Calculations on Mn2GaCr3O8 (R-3m, rhombohedral) with HSE yield a maximum magnitude of the atomic-sphere moment μ(Mn) of 4.05 μ_B and a maximum magnitude of the atomic-sphere moment μ(Cr) of 2.46 μ_B.
With HSE, we obtain for LaCe3N4 (Cmmm, orthorhombic) a maximum magnitude of the atomic-sphere moment μ(Ce) of 0.87 μ_B.
With HSE, we obtain for CsV(SO4)2 (P-3, trigonal) a maximum magnitude of the atomic-sphere moment μ(V) of 1.58 μ_B.
With HSE, we obtain for Na6TlBr8 (Fm-3m) a maximum magnitude of the atomic-sphere moment μ(Tl) of 0.27 μ_B.
With HSE, we obtain for Na2RaFeV2O8 (C2/m, monoclinic) a maximum magnitude of the atomic-sphere moment μ(Fe) of 3.47 μ_B.
Calculations on Co2V2O7 (C2/m) with HSE yield a maximum magnitude of the atomic-sphere moment μ(Co) of 2.61 μ_B.
Calculations on Rb4MnBr6 (R-3c, rhombohedral) with HSE yield a maximum magnitude of the atomic-sphere moment μ(Mn) of 4.59 μ_B.
With HSE, we obtain for MnGeF6 (P21/c, monoclinic) a maximum magnitude of the atomic-sphere moment μ(Mn) of 4.30 μ_B.
Calculations on HgMnF2 (R-3m, rhombohedral) with HSE yield a maximum magnitude of the atomic-sphere moment μ(Mn) of 4.29 μ_B.
Calculations on Rb3K(O2)3 (C2/c) with HSE yield a maximum magnitude of the atomic-sphere moment μ(O) of 0.29 μ_B.
With HSE, we obtain for CaLa2IrO6 (P21/c, monoclinic) a maximum magnitude of the atomic-sphere moment μ(Ir) of 0.53 μ_B.
With HSE, we obtain for BiCrO3 (P21/c) a maximum magnitude of the atomic-sphere moment μ(Cr) of 2.39 μ_B. As measured, BiCrO3 (monoclinic distorted perovskite, C2/c) has an ordered moment of 2.55 μB (powder, for Cr, neutron diffraction).